First-principles data

Crystal & Symmetry & System & Functional & Remark & Result & experiment \\
\hline
Sc2InAlO6 & R3 & at 2 GPa & WC & - & calculated band-gap energy 3.7 eV & - \\
BiK3Cl6 & Fm-3m & - & DFT-PBEsol & - & harmonic average of the effective mass of holes over crystal directions 1.478 m_0 & - \\
AlB2-type ZrB2 & P6/mmm & (0001) biaxial strain, ε∥ = -3.6%, ε⊥ = 0 & AM05 & - & calculated band-gap energy 0.0 eV & - \\
VZrSe4 & - & sheet & DFT-HSE06 & - & magnetic moment per atom 0.2 μB/atom & - \\
Sb2SSeI2 & Pmn2_1 & (001) plane strained biaxially by -3% & PET-MAD-S 1.6+D3(BJ) (machine-learned potential) & - & volume 30 Å^3/atom & - \\
NiCoFe & Imm2 & (001) plane strained biaxially by +2% & DFT (LDA) & - & calculated band-gap energy 0.0 eV & - \\
MoWO6 & P4mm & (001) biaxial strain, ε∥ = -2.4%, ε⊥ = 0 & DFT-PBEsol & without LO-TO splitting & highest optical phonon frequency at Γ 1098 cm^-1 & - \\
GeSi3C3Sn & P3m1 & at 3 GPa & DFT (LDA) & - & mean density of states in a window of roughly ±0.2 eV centred on EF 0.228 states/eV per atom & - \\
Sb4Se3S3 & - & two-dimensional crystal & MACE-MPA-0 (machine-learned potential) & - & formation energy from the elements -0.2 eV per atom & - \\
AlCuNBr & I2_12_12_1 & (001) plane strained biaxially by -1.6% & DFT-PBEsol & - & calculated band-gap energy 0.3 eV & - \\
Ga4PAs3 & Amm2 & +1.2% uniaxial strain along [100] & GFN1-xTB (tight binding) & - & volume 24 Å^3/atom & - \\
Hg6ZnMgSeSTe6 & R3m & - & DFT-PBEsol & - & volume 31 Å^3/atom & - \\
Mg6S2Se3Te & P3m1 & - & DFT-PBEsol & without LO-TO splitting & highest optical phonon frequency at Γ 376 cm^-1 & - \\
Pb2CGe & Cm & - & DFT (LDA) & - & mean density of states in a window of roughly ±0.4 eV centred on EF 0.331 states/eV per atom & - \\
AlRu2W & Fm-3m & - & MACE-MPA-0 (machine-learned potential) & - & bulk modulus B0 300 GPa & - \\
Zn2CaSb2 & P-3m1 & - & DFT-PBEsol & - & mean density of states in a window of roughly ±0.2 eV centred on EF 0.028 states/eV per atom & - \\
TiS2 & - & two-dimensional crystal & DFT-HSE06 & - & VBM depth below vacuum 5.9 eV & - \\
Cs3BiSbI9 & P3m1 & - & DFT-PBE & - & harmonic average of the effective mass of holes over crystal directions 1.285 m_0 & - \\
LaSi6 & P4/nbm & - & DFT-PBE & - & mean density of states in a window of roughly ±0.4 eV centred on EF 0.457 states/eV per atom & - \\
Al2GaY2N5 & R3m & - & DFT-PBEsol & - & CBM effective mass 0.23 m_0 & - \\
Ti2WHfO8 & Cm & uniaxially strained by +3% along [010] & DFT-PBEsol & - & calculated band-gap energy 0.0 eV & - \\
Al4Cu3Ni5 & P3m1 & at a pressure of 10 GPa & DFT-PBEsol & - & volume 11 Å^3/atom & - \\
Al4Mg3 & C2/m & (001) plane strained biaxially by -1% & rev-vdW-DF2 & - & total density of states (TDOS) at EF 0.389 states/eV per atom & - \\
h-BN-type MgO & - & - & MACE-MPA-0 (machine-learned potential) & - & volume 11 Å^3/atom & MgO (Fm-3m): volume 9.44 Å³/atom (diffraction) \\